{"formula": "ScTa2Al4", "sg": "I4/mmm", "xc": "SevenNet-0 (machine-learned potential)", "incompressibility [GPa]": 119}
{"formula": "InGaSb2Se2", "sg": "Pm", "xc": "r²SCAN+D3(BJ)", "average nearest-neighbor distance around Ga (CN = 4) [Å]": 2.524}
{"formula": "LaAlIn2O6", "sg": "R-3", "xc": "r2SCAN", "remark": "doubtful", "m_h* (harmonic average over directions) [m₀]": 1.951}
{"formula": "Fe3PtPd2", "sg": "Cmmm", "xc": "PBEsol", "magnetization M [μ_B/atom]": 1.63}
{"formula": "TiVB4", "sg": "P6/mmm", "case": "periodic 2/2 multilayer", "xc": "PBEsol", "phonon-limited basal-plane resistivity at 300 K [μΩ cm]": 9.711, "phonon-limited electrical resistivity ρ_c at 300 K [μΩ cm]": 13.55, "e-ph coupling constant": 0.262, "mean free path of electrons at 300 K [nm]": 12.12}
{"formula": "stannite Cu2CdSnS4", "sg": "I-42m", "case": "+2.4% uniaxial strain along [001]", "xc": "r2SCAN", "strain energy per atom [meV/atom]": 1.676, "axial stress under uniaxial loading (tensile positive) [GPa]": 1.089}
{"formula": "YZrCu2In2", "sg": "P-6m2", "xc": "HSE06", "incompressibility [GPa]": 85}
{"formula": "Be2Cd3STe4", "sg": "Imm2", "case": "at a pressure of 8 GPa", "xc": "MACE-MPA-0+D3(BJ) (machine-learned potential)", "mean atomic volume [A^3/atom]": 23.8}
{"formula": "ZrRhAuZn", "sg": "I-4m2", "xc": "MACE-MPA-0 (machine-learned potential)", "remark": "without LO-TO splitting", "highest phonon wavenumber at q = 0 (without LO–TO splitting) [cm^-1]": 195}
{"formula": "CaZn2PBr3", "sg": "Pm", "xc": "DD-PBE0", "calculated bandgap energy [eV]": 3.37}
{"formula": "Fr2MoCuI6", "sg": "Fm-3m", "case": "at 0.5 GPa", "xc": "PBE0", "remark": "not the ground state; doubtful: the step to a band edge, which was taken from another method's bands, may not hold here", "calculated bandgap energy [eV]": 2.12}
{"formula": "Sc2AlGaN4", "sg": "C2/m", "xc": "PBEsol", "remark": "without LO-TO splitting", "highest phonon wavenumber at q = 0 (without LO–TO splitting) [cm^-1]": 661}
{"formula": "ZnPb4Se2Te3", "sg": "I-4m2", "xc": "PBEsol", "lowest Γ-point phonon frequency excluding acoustic modes (imaginary reported as negative) [cm^-1]": -27.56}
{"formula": "MnCo5Ni2", "sg": "I4/mmm", "case": "fixed MnCo5Pt2 cell", "xc": "r2SCAN", "mean density of states in a window of roughly ±0.2 eV centred on E_F [states/eV per atom]": 0.674, "spin polarisation near the Fermi level [%]": -54.14, "highest spin magnetic moment among all atomic sites [Bohr magnetons]": 3.726}
{"formula": "ScPd2In2", "sg": "P-3m1", "xc": "revTPSS", "mean atomic volume [A^3/atom]": 19.6}
{"formula": "CSi3", "sg": "Cm", "xc": "HSE06", "calculated bandgap energy [eV]": 0.00}
{"formula": "ordered Mo3Ge0.5Si0.5", "sg": "Pm-3", "xc": "PET-MAD-S 1.6 (machine-learned potential)", "lowest Γ-point phonon frequency excluding acoustic modes (imaginary reported as negative) [cm^-1]": 139.5}
{"formula": "InGaPSb", "sg": "P3m1", "case": "sheared by +6.75% between the [0001] and [1-100] axes", "xc": "r2SCAN", "remark": "without LO-TO splitting", "highest phonon wavenumber at q = 0 (without LO–TO splitting) [cm^-1]": 329}
{"formula": "ZrTa2Si2", "sg": "P4/mbm", "xc": "rVV10", "enthalpy of formation [eV/atom]": -0.56}
{"formula": "BeCd4SSe4", "sg": "Imm2", "xc": "PET-OMat-S (machine-learned potential)", "incompressibility [GPa]": 51}
{"formula": "BaBiBS4", "sg": "C2/m", "xc": "SevenNet-0 (machine-learned potential)", "enthalpy of formation [eV/atom]": -0.98}
{"formula": "CsLiS", "sg": "R-3m", "xc": "r2SCAN", "calculated bandgap energy [eV]": 1.72}
{"formula": "V4MoAl", "sg": "P4/mmm", "xc": "PBEsol", "incompressibility [GPa]": 189}
{"formula": "YNbO4", "sg": "Cmmm", "xc": "HSE06", "mean atomic volume [A^3/atom]": 13.1, "measured": "YNbO4 (C2/c): volume 12.22 Å³/atom (diffraction)"}
{"formula": "Al2NP", "sg": "P3m1", "case": "at a pressure of 7.5 GPa", "xc": "vdW-DF2", "mean atomic volume [A^3/atom]": 15.2}
{"formula": "Ba2AuSb", "sg": "P4/mmm", "case": "fixed Sr2AuSb cell", "xc": "r2SCAN", "mean density of states in a window of roughly ±0.2 eV centred on E_F [states/eV per atom]": 0.279, "mean magnitude of the group velocity on the Fermi surface [10⁵ m/s]": 5.610, "free-carrier plasma energy averaged over all directions [eV]": 2.890, "Drude plasma frequency for light polarized in the basal plane [eV]": 1.996, "c-axis unscreened plasma energy [eV]": 4.132, "mean ρ_0 × λ over crystal directions [10⁻¹⁶ Ω m²]": 36.48}
{"formula": "Ca3BPO3", "sg": "P63/mmc", "xc": "SCAN+rVV10", "enthalpy of formation [eV/atom]": -2.67}
{"formula": "Ru2Al3", "sg": "I4/mmm", "xc": "r²SCAN+rVV10+SOC", "calculated bandgap energy [eV]": 0.00}
{"formula": "CaAuO2", "sg": "C2/m", "xc": "PBEsol", "static relative permittivity": 18.0}
{"formula": "MnAl2Si", "sg": "P63/mmc", "xc": "WC", "mean density of states in a window of roughly ±0.2 eV centred on E_F [states/eV per atom]": 0.443}
{"formula": "Mo3S3Se2Te", "sg": "Cm", "case": "biaxially strained by -0.75% in the (001) plane", "xc": "MACE-MPA-0+D3(BJ) (machine-learned potential)", "lowest Γ-point phonon frequency excluding acoustic modes (imaginary reported as negative) [cm^-1]": 98.26}
{"formula": "ScAgHfS4", "sg": "Imma", "xc": "LDA", "remark": "doubtful: it includes the strain energy of another functional's geometry", "enthalpy of formation [eV/atom]": -1.51}